Computed values

1. Hg5Ga6O14 (Cmc2_1): r2SCAN meta-GGA magnetic moment 0.00 μB/atom
2. CuBC4N4 (P-43m): r2SCAN+rVV10 bulk modulus 71 GPa
3. Pr3Sm2Ge3 (P4/m), (100) surface: r2SCAN meta-GGA surface energy 1.04 J/m2
4. GeBr2 (Pnma): r2SCAN meta-GGA electronic permittivity by r2SCAN 4.66
5. CsPbF3 (R-3): HSE06 hybrid DFT calculated band gap 5.48 eV
6. CuNbO4 (P2/c): r2SCAN meta-GGA shear modulus 66 GPa, Young's modulus 170 GPa
7. Mg(BF4)F (C2/c): HSE06 hybrid DFT calculated least direct gap 10.05 eV
8. KW3Te3 (R-3): r2SCAN+rVV10 bulk modulus 50 GPa
9. TiSn2O6 (P4_2/mnm): r2SCAN meta-GGA volume 11.5 Å³/atom
10. Ba5Sc2NbO9Br2 (P4mm): r2SCAN meta-GGA shear modulus 39 GPa, Young's modulus 97 GPa
11. Ag2Au4Ga3Al3O12 (C2/m): HSE06 hybrid DFT calculated band gap 1.92 eV
12. Co2SnSb (P-6m2): r2SCAN meta-GGA volume 17.2 Å³/atom
13. InCl (Cmcm), hydrogen interstitial (H_{i}): the study of a defect (r2SCAN+rVV10, against HSE06's band edges) defect's formation energy in mid-gap, under the growth that favours it 1.36 eV
14. Sc2Ni3ZnSb3 (P3m1): r2SCAN+rVV10 magnetic moment 0.00 μB/atom
15. CuGaSiSe4 (I-4), arsenic-on-selenium substitution (AsSe): r2SCAN, against HSE06's band edges defect's donor level, below the conduction-band bottom 1.59 eV, defect's acceptor level, above the valence-band top 1.03 eV, defect's deepest level, from the nearer band edge 0.64 eV
16. Ca3V2O8 (I4_122): r2SCAN meta-GGA formation energy -3.09 eV/atom [observed: Ca3V2O8 (R3c): formation enthalpy = -3780 kJ/mol (298 K, thermochemical tables)]
17. NaCa3Si8 (R-3m): r2SCAN meta-GGA bulk modulus 62 GPa
18. Sr4MgV3O13 (P2_1/m): r2SCAN+U formation energy -2.88 eV/atom
19. (021)-oriented Cs3BAs2 surface (C2/c): r2SCAN+rVV10 surface energy 0.31 J/m2
20. CuSbN2F6 (Pnma): r2SCAN+rVV10 formation energy -1.79 eV/atom
21. C (Immm): HSE06+D3 volume 10.3 Å³/atom [observed: volume = 10.30 Å³/atom (diffraction)]
22. Sr2MgWO6 (I4/m): r2SCAN meta-GGA volume 12.3 Å³/atom
23. Cs3W2N5 (P-3m1): r2SCAN meta-GGA calculated band gap 1.09 eV
24. Ti10NbV17S48 (C2/m), (001) surface: r2SCAN meta-GGA adsorption energy of whole H2 in r2SCAN -0.30 eV